First-principles data

* wurtzite ZnSe: r²SCAN+D3(BJ) energy relative to the zinc blende structure 4.34 meV/atom
* SnCs2Br3I3 (R3m), (11-20)-plane biaxial strain: -2%: DFT (PBEsol) calculated band gap 0.3 eV [expt.: unstrained SnCs2Br3I3 (cubic, Fm-3m): band gap 1.43 eV]
* ordered Ge0.5Si0.5O2 (F-43m): PBE0@PBE calculated band gap 6.8 eV
* NiRuSi4 (R-3m): DFT (PBE) volume 14 Å³ per atom
* ordered AlP0.5As0.5 (R3m), uniaxially strained by -1.5% along [1-100], zero transverse strain: DFT (PBE) calculated smallest direct gap 2.185 eV
* Sn2NiCu5 (Pmm2), uniaxially strained by +2.4% along [001], zero transverse strain: DFT-LDA (remark: doubtful) energy relative to the unstrained cell 3.688 meV/atom
* InAl2P2As (P3m1): HSE06+D3(BJ) calculated band gap 2.1 eV
* Co3Cu (R-3m): DFT (r2SCAN) calculated band gap 0.0 eV
* Na2TiWO6 (R3), -1% uniaxial strain along [11-20]: DFT (PBE) lattice constant c 13.59 Å, density 5.344 g/cm³, mean distance to the nearest neighbour 1.964 Å, shortest distance from O to its first shell of neighbours 1.831 Å, longest distance from O to its first shell of neighbours 2.083 Å, mean transverse strain 0.344 %
* ordered Sn0.5Ge0.5Se0.5Te0.5 (R3m), (11-20)-plane biaxial strain: -1%: PBE0@PBE calculated band gap 0.9 eV
* YAlO3 (I4/mcm): DFT (PBEsol) energy relative to the R-3c structure 19.59 meV/atom
* SnCoCu2S4 (Fmm2), (001) in-plane biaxial strain of +2%, no out-of-plane cell relaxation: DFT (PBEsol) largest spin moment on one atom 1.922 μB, energy relative to the unstrained cell 7.708 meV/atom, mean in-plane stress, positive in tension 3.354 GPa
* SnCuO3 (R32): DFT (PBEsol) density of states within about 0.2 eV of the Fermi level 0.504 states/eV per atom, spin polarisation near the Fermi level -96.51 %, largest spin moment on one atom 0.612 μB
* spinel Sn3N4: PET-OMat-S (machine-learned potential) volume 14 Å³ per atom
* ordered In0.25Ga0.75P0.5Sb0.5 (R3m): DFT-LDA density of states within about 0.2 eV of the Fermi level 0.035 states/eV per atom
* anatase TiO2, under an applied pressure of 12 GPa: DFT (PBEsol) volume 11 Å³ per atom [expt.: TiO2 (I41/amd) at ambient pressure: volume 11.35 Å³/atom (298 K, diffraction)]